formula; symmetry; functional; remark; highest Γ-point phonon frequency [cm⁻¹]; measured
2H-WSe₂; P6₃/mmc; PET-OMAD-S+D3(BJ) (machine-learned potential); without LO-TO splitting; 313; highest zone-centre phonon 310 cm⁻¹ (resonant Raman scattering)
hexagonal TiGe; P6̄m2; PBEsol; without LO-TO splitting; 346; -